Calculated properties

DFT-r2SCAN predicts that the scandium zinc carbide Sc₃ZnC (Pm-3m, #221) has a net magnetization of 0.18 Bohr magnetons per atom. DFT-r2SCAN predicts that Ti5TaCo4 (P4/mmm) (remark: the magnetic order is undecided) has a net magnetization of 0.33 Bohr magnetons per atom. r2SCAN+rVV10 gives Nd₂Ti₃O₈I₂ (Pbcn, #60) (remark: 4f moments left out) a net magnetization of 0.00 Bohr magnetons per atom. DFT-r2SCAN predicts that MnPd₅ intermetallic (Cmmm, #65) (remark: the magnetic order is undecided) has a net magnetization of 0.92 Bohr magnetons per atom. r2SCANh predicts that the thallium lanthanum sulfide TlLaS₂ (R-3m, #166) has a net magnetization of 0.00 Bohr magnetons per atom. revTPSS predicts that CsCl-type CaHg (Pm-3m, #221) has a net magnetization of 0.00 Bohr magnetons per atom. r2SCAN+rVV10 gives CuGaSeS (I212121) a net magnetization of 0.00 Bohr magnetons per atom. r2SCAN+rVV10 gives the yttrium iron hydride YFeH₄ (Cmcm, #63) a net magnetization of 0.17 Bohr magnetons per atom. r2SCAN+rVV10 predicts that the silver zinc gallium sulfide AgZn₂GaS₄ (I-42m, #121) has a net magnetization of 0.00 Bohr magnetons per atom. DFT-r2SCAN gives Mn2Pd5Sn (Pbam) a net magnetization of 0.00 Bohr magnetons per atom. DFT-PBEsol gives the chromium boride Cr₅B₃ (I4/mcm, #140) a net magnetization of 0.00 Bohr magnetons per atom. DFT-r2SCAN gives L10 NiPt (P4/mmm, #123) a net magnetization of 0.65 Bohr magnetons per atom. As measured, Ni0.5Pt0.5 (alloy, Fm-3m) has a saturation moment per atom of 0.22 μB (average moment per atom). r2SCANh predicts that sulvanite Cu3VS4 (P-43m) has a net magnetization of 0.00 Bohr magnetons per atom. DFT-r2SCAN predicts that ScIn (P4/mmm) (remark: the magnetic order is undecided) has a net magnetization of 0.00 Bohr magnetons per atom. DFT-r2SCAN predicts that the erbium nickel silicide Er₃NiSi₃ (C2/m, #12) (remark: 4f moments left out) has a net magnetization of 0.00 Bohr magnetons per atom. DFT-r2SCAN gives margarite-2M1 (CaAl₄Si₂O₁₀(OH)₂) a net magnetization of 0.00 Bohr magnetons per atom. DFT-r2SCAN predicts that La₄Ni₃Rh intermetallic (Pmm2, #25) has a net magnetization of 0.00 Bohr magnetons per atom. DFT-r2SCAN predicts that Ta₃SiC (Cmcm, #63) has a net magnetization of 0.00 Bohr magnetons per atom. DFT-r2SCAN predicts that the hafnium manganese boride Hf₂MnB₂ (P4/mbm, #127) has a net magnetization of 0.00 Bohr magnetons per atom. r2SCAN+rVV10 predicts that LaPd2In (P63/mmc) has a net magnetization of 0.00 Bohr magnetons per atom. DFT-r2SCAN predicts that KClO₂ (Cmcm, #63) has a net magnetization of 0.00 Bohr magnetons per atom. r2SCAN+rVV10 gives MnC4N4H20Te2 (C2/c) a net magnetization of 0.00 Bohr magnetons per atom. DFT-r2SCAN predicts that the tantalum aluminum silicide Ta₃Al₂Si₄ (C2, #5) has a net magnetization of 0.00 Bohr magnetons per atom. DFT-r2SCAN predicts that NaBiO2 (C2/c) has a net magnetization of 0.00 Bohr magnetons per atom. DFT-r2SCAN predicts that Ba3Ga4O9 (P-1) has a net magnetization of 0.00 Bohr magnetons per atom. r2SCAN+rVV10 predicts that the barium tin sulfide Ba₄SnS₅ (I4, #79) has a net magnetization of 0.00 Bohr magnetons per atom. DFT-r2SCAN gives ordered MgTe₀.₇₅Se₀.₂₅ (P-4m2, #115) a net magnetization of 0.00 Bohr magnetons per atom. DFT-r2SCAN predicts that K₂Na(O₂)₂ (Ibam, #72) (remark: the magnetic order is undecided) has a net magnetization of 0.14 Bohr magnetons per atom. r2SCAN+U predicts that CaFe2O4-type NaMn₂O₄ has a net magnetization of 1.00 Bohr magnetons per atom. DFT-r2SCAN predicts that NaUO3 (Pnma) has a net magnetization of 0.00 Bohr magnetons per atom. DFT-r2SCAN gives the sodium lanthanum niobium oxide NaLaNb₂O₇ (I-4m2, #119) a net magnetization of 0.00 Bohr magnetons per atom. r2SCAN+U+rVV10 predicts that the copper iron oxide Cu₂FeO₄ (Imma, #74) has a net magnetization of 0.00 Bohr magnetons per atom.